{"compound": "TiZrS4", "space_group": "P3m1, no. 156", "system": "-1.5% strain applied along the [11-20] axis", "method": "WC", "theoretical band gap [eV]": 0.20}
{"compound": "MgIrP2", "space_group": "R3m, no. 160", "method": "DFT-PBE", "lattice constant a [Å]": 3.869, "lattice constant c [Å]": 19.44, "density [g/cm³]": 5.505, "mean distance to the nearest neighbour [Å]": 2.323}
{"compound": "NiCdO4", "space_group": "Amm2, no. 38", "system": "pressurized to 15 GPa", "method": "PBE+D3(BJ)", "change in volume [%]": -8.737}
{"compound": "TaTe2", "space_group": "P63/mmc", "method": "LDA (VWN)", "density of states within about 0.2 eV of the Fermi level [states/eV per atom]": 0.771}
{"compound": "In3GaN4", "space_group": "P3m1", "system": "+3.6% biaxial strain in the (10-10) plane, other dimensions held", "method": "DFT-PBE", "energy relative to the unstrained cell [meV/atom]": 33.75, "mean in-plane stress, positive in tension [GPa]": 9.293}
{"compound": "WRuCuAl", "space_group": "Pmmm", "method": "MACE-MPA-0 (machine-learned potential)", "volume [Å³/atom]": 14.3}
{"compound": "ZnSiSb2", "space_group": "R3m, no. 160", "method": "DFT-PBE", "volume [Å³/atom]": 28.6}
{"compound": "NaAlSi2N4", "space_group": "I-4, no. 82", "method": "PET-OMAD-S+D3(BJ) (machine-learned potential)", "volume [Å³/atom]": 10.2}
{"compound": "SnPbSi2O8", "space_group": "Imm2, no. 44", "method": "MACE-MPA-0+D3(BJ) (machine-learned potential)", "lowest optical phonon at the zone centre (negative if imaginary) [cm⁻¹]": -217.7}
{"compound": "MnS", "space_group": "Cmc21, no. 36", "method": "DFT-PBEsol", "longest distance from Mn to its first shell of neighbours [Å]": 2.331}
{"compound": "In4GaBi5", "space_group": "I-4m2, no. 119", "method": "PET-OMAD-S (machine-learned potential)", "formation energy [eV/atom]": 0.06}
{"compound": "ScIn2GaO6", "space_group": "R3, no. 146", "system": "under biaxial strain of +2% in the (0001) plane", "method": "GW (G0W0@PBE)", "theoretical smallest direct gap [eV]": 3.308}
{"compound": "Ni2Si", "space_group": "P-62m, no. 189", "system": "pressurized to 5 GPa", "expt.": "Ni2Si (P63/mmc) at ambient pressure: volume 10.22 Å³/atom (diffraction)", "method": "DFT-r2SCAN", "volume [Å³/atom]": 10.5}
{"compound": "SiGe3", "space_group": "P-4m2, no. 115", "method": "DFT (LDA)", "bulk modulus [GPa]": 79}
{"compound": "HfSSe", "space_group": "P3m1, no. 156", "method": "DFT-HSE06", "theoretical band gap [eV]": 1.24}
{"compound": "TaSi5C6", "space_group": "P3m1, no. 156", "method": "PET-MAD-S 1.6 (machine-learned potential)", "lowest optical phonon at the zone centre (negative if imaginary) [cm⁻¹]": 86.85}
{"compound": "ScBiO3", "space_group": "Cm", "method": "DFT-PBE", "electron effective mass [m_e]": 0.45}
{"compound": "PtBi2", "space_group": "P31m", "system": "-4.5% biaxial strain in the (0001) plane", "expt.": "unstrained PtBi2 (pyrite, Pa-3): density 13.526 g/cm³ (298 K); unstrained PtBi2 (trigonal layered, noncentrosymmetric P31m): a = 6.571, c = 6.171 Å (single crystal, single-crystal X-ray diffraction)", "method": "DFT-r2SCAN", "lattice constant a [Å]": 6.330, "lattice constant c [Å]": 6.737, "density [g/cm³]": 13.06, "mean distance to the nearest neighbour [Å]": 2.786, "shortest distance from Bi to its first shell of neighbours [Å]": 2.765, "longest distance from Bi to its first shell of neighbours [Å]": 2.836}
{"compound": "MoCo2", "space_group": "Fd-3m, no. 227", "system": "under biaxial strain of -2.4% in the (001) plane", "method": "EAM (force field)", "energy relative to the unstrained cell [meV/atom]": 11.42, "mean in-plane stress, positive in tension [GPa]": -6.011}
{"compound": "Rb2TaNbO6", "space_group": "Pmm2", "system": "at 10 GPa", "method": "HSE06@PBE", "theoretical smallest direct gap [eV]": 3.826}
{"compound": "SiO2", "space_group": "P6222, no. 180", "method": "DFT-PBE", "energy relative to the C2 structure [meV/atom]": -28.28}
{"compound": "inverse perovskite Sc3InC", "method": "RPBE", "volume [Å³/atom]": 19.4}
{"compound": "LuHf2TaO8", "space_group": "I-4, no. 82", "method": "DFT-PBEsol", "theoretical smallest direct gap [eV]": 3.903}
{"compound": "NaLiNi2O4", "space_group": "P2/m, no. 10", "method": "DFT-PBE", "formation energy [eV/atom]": -1.20}
{"compound": "Ag4Cu3Al3", "space_group": "Amm2, no. 38", "system": "pressurized to 10 GPa", "method": "DFT-PBEsol", "lattice constant a [Å]": 4.375, "lattice constant b [Å]": 2.721, "lattice constant c [Å]": 22.92, "density [g/cm³]": 8.559, "mean distance to the nearest neighbour [Å]": 2.565, "mean distance from the Al site to its 12 nearest neighbours [Å]": 2.639}
{"compound": "Sc4AlN5", "space_group": "I4/mmm, no. 139", "system": "-2% strain applied along the [100] axis", "method": "SevenNet-l3i5+D3(BJ) (machine-learned potential)", "energy relative to the unstrained cell [meV/atom]": 5.094, "uniaxial stress, positive in tension [GPa]": -7.692}
{"compound": "Hg6S2Se3Te", "space_group": "P3m1", "system": "-2% biaxial strain in the (0001) plane", "method": "PET-OMAD-S+D3(BJ) (machine-learned potential)", "energy relative to the unstrained cell [meV/atom]": 5.000, "mean in-plane stress, positive in tension [GPa]": -1.479}
{"compound": "HfZr2S6", "system": "two-dimensional (2D) nanosheet, uniaxially strained in-plane by +0.75%, normal to a shortest lattice vector", "method": "DFT (LDA)", "ionization potential [eV]": 6.52}
{"compound": "β-LiAl", "space_group": "Fd-3m", "method": "MACE-MPA-0 (machine-learned potential)", "remark": "without LO-TO splitting", "highest zone-center phonon [cm-1]": 353}
{"compound": "CuSnO2", "space_group": "Imma, no. 74", "method": "PBE+D3(BJ)", "formation energy [eV/atom]": -0.81}
{"compound": "WMo3O12", "system": "two-dimensional (2D) nanosheet, ε_biax = -2% in plane", "method": "DFT-r2SCAN", "mean distance to the nearest neighbour [Å]": 1.763, "height between the outermost atoms [Å]": 6.481, "shortest distance from Mo to its first shell of neighbours [Å]": 1.667, "longest distance from Mo to its first shell of neighbours [Å]": 2.047}
{"compound": "L12 Ni3Pd", "system": "spin-unpolarized", "method": "DFT-PBE", "mean Fermi velocity [10⁵ m/s]": 1.280}